DFT results

[PET-OMat-S+D3(BJ) (machine-learned potential)] Mo1 Se2 Te2 W1 (space group P-6m2, No. 187), ε_biax = +0.75% in the (0001) plane: mean atomic volume = 22 Å³/atom
[PBE+D3] Cd1 Mg1 S6 Zn4 (space group C2, No. 5): calculated smallest valence-to-conduction band gap at the same k-point = 2.095 eV
[r²SCAN+D3(BJ)] CuI (space group P3m1), +2% biaxial strain in the (0001) plane, other dimensions held: calculated smallest valence-to-conduction band gap at the same k-point = 2.152 eV; vs measured: unstrained CuI (F-43m): band gap 3.1 eV (approximate value)
[vdW-DF-cx] Nb1 S4 V1 (space group P-6m2, No. 187), ε_biax = -2.4% in the (0001) plane: calculated bandgap = 0.0 eV
[revTPSS] S2 Sn1 (space group Fd-3m, No. 227), under uniaxial strain of +2% in the [110] direction, other dimensions fixed: E_strain = 2.224 meV per atom, stress along the uniaxial loading direction (positive for tension) = 1.502 GPa
[DFT-LDA] In4 S1 Se3 (space group P3m1, No. 156), ε_biax = +2% in the (0001) plane: mean atomic volume = 28 Å³/atom
[r²SCAN] CdSnGe2O7 (space group C2), -0.8% biaxial strain in the (001) plane: calculated smallest valence-to-conduction band gap at the same k-point = 2.775 eV
[GGA-PBE] L10 FePt (space group P4/mmm): near-Fermi-level density of states (DOS, window half-width ≈ 0.2 eV) = 0.664 states/eV per atom, avg. Fermi velocity vF = 4.961 10⁵ m/s, spin polarization ratio near the Fermi energy = -41.48 %, maximum spin magnetic moment on a single atom = 2.926 μ_B; vs measured: ordered moment 2.8 μB (for Fe, by neutron diffraction, on a bulk sample)
[GGA-PBE] YScGaN3 (space group I4mm): harmonic mean of the directional hole effective masses = 0.414 m₀
[GGA-PBEsol] Al2 Ga3 In1 P6 (space group P3m1, No. 156) (remark: without LO-TO splitting): highest-frequency Γ mode without LO–TO splitting = 453 cm⁻¹
[r²SCAN] Al1 Fe2 Mo1 (space group I4/mmm, No. 139), ε_biax = -1.5% in the (001) plane: mean atomic volume = 13 Å³/atom
[GGA-PBE] Fe7 Mn1 (space group Cmmm, No. 65): net spin moment = 2.0 μB/atom
[GGA-PBE] Ga3 In1 N4 (space group P-6m2, No. 187), lattice fixed to that of InAl3N4: mean nearest-neighbour (NN) spacing = 1.998 Å, average distance from the Ga site to the atoms in its nearest-neighbour shell = 2.034 Å
[PET-OMat-S (machine-learned potential)] LiCaN (space group Pnma), -2% biaxial strain in the (001) plane: mean atomic volume = 14 Å³/atom
[MACE-MPA-0 (machine-learned potential)] In1 Li1 Te2 (space group Imma, No. 74): transverse wave speed cT in a polycrystalline solid = 1.592 km s⁻¹, Debye characteristic temperature from elastic data = 174.2 K
[GGA-PBEsol] Al2 B3 N5 (space group C2, No. 5), ε_biax = -1.5% in the (001) plane: unit-cell edge length a = 8.462 Å, b-axis length = 3.897 Å, unit cell dimension c = 6.043 Å, volumetric mass density = 3.522 g/cc, mean nearest-neighbour (NN) spacing = 1.630 Å, shortest Al nearest-neighbour distance = 1.827 Å
[GGA-PBEsol] As1 Ga1: polycrystalline Poisson's ratio ν (Hill average) = 0.243, estimated Vickers hardness (empirical correlation) = 6.528 GPa, polycrystalline longitudinal elastic wave velocity vl = 4.902 km s⁻¹, transverse wave speed cT in a polycrystalline solid = 2.857 km s⁻¹, Debye characteristic temperature from elastic data = 333.4 K; vs measured: Poisson's ratio 0.24, Knoop hardness 750 kgf/mm², or 7.35 GPa (300 K), longitudinal speed of sound 5.24 km/s, transverse speed of sound 3.35 km/s (300 K), Debye temperature 344 K (0 K)
[PBE+D3(BJ)] Hf1 S6 Sn1 Zr1 (space group P3m1, No. 156): formation energy per atom = -1.3 eV atom⁻¹
[GGA-PBE] O2 Ti1 (space group P3121, No. 152): unit-cell edge length a = 5.751 Å, unit cell dimension c = 6.319 Å, volumetric mass density = 2.199 g/cc, mean nearest-neighbour (NN) spacing = 1.820 Å; vs measured: O2 Ti1 (rutile, P42/mnm): density 4.17 g/cm³
[GFN1-xTB (tight binding)] wurtzite GaP (space group P63mc): mean atomic volume = 23 Å³/atom; vs measured: GaP (F-43m): volume 20.24 Å³/atom (diffraction)
[PET-OMAD-S+D3(BJ) (machine-learned potential)] Al2 P1 Sb1 (space group P3m1, No. 156), under uniaxial strain of -1% in the [11-20] direction: mean atomic volume = 24 Å³/atom
[r²SCAN] C4 Ge1 Pb5 (space group P3m1, No. 156): near-Fermi-level density of states (DOS, window half-width ≈ 0.2 eV) = 0.221 states/eV per atom
[WC] C3 Ge3 Si5 Sn1 (space group P3m1, No. 156), under uniaxial strain of +1% in the [0001] direction: near-Fermi-level density of states (DOS, window half-width ≈ 0.4 eV) = 0.135 states/eV per atom
[r²SCAN] Al3 La2 O9 Y1 (space group P4/mmm, No. 123), ε_biax = +1.5% in the (001) plane (remark: doubtful): harmonic mean of the directional hole effective masses = 0.938 m₀
[GGA-PBE] orthorhombic NaTaO3 (space group Pnma, No. 62): largest Ta–ligand distance in the first coordination shell = 1.998 Å
[optB86b-vdW] B2 N1 P1 (space group P-6m2, No. 187): average electron effective mass = 0.12 m₀
[EAM (force field)] Al2 Co1 Ni2 Ti1 (space group Amm2, No. 38), under an applied pressure of 12 GPa: mean atomic volume = 12 Å³/atom
[PBE+U] Cr1 O8 Rb1 W2 (space group P-3m1, No. 164): maximum spin magnetic moment on a single atom = 2.870 μ_B
[GGA-PBEsol] L12 Ni3Ga, lattice fixed to that of Ni3Si: min. optical phonon freq. at Γ (imag. as negative) = 188.2 cm⁻¹
[GGA-PBEsol] Ca2ZrTiO6 (space group P4/mmm): formation energy per atom = -3.2 eV atom⁻¹
[HSE06@PBE] As4 Br3 P3, atomically thin sheet, -1.2% uniaxial strain along the shortest lattice vector: calculated bandgap = 1.6 eV
[r²SCAN] Ca4 Fe7 Ni2 O17 (space group P1, No. 1): maximum spin magnetic moment on a single atom = 4.030 μ_B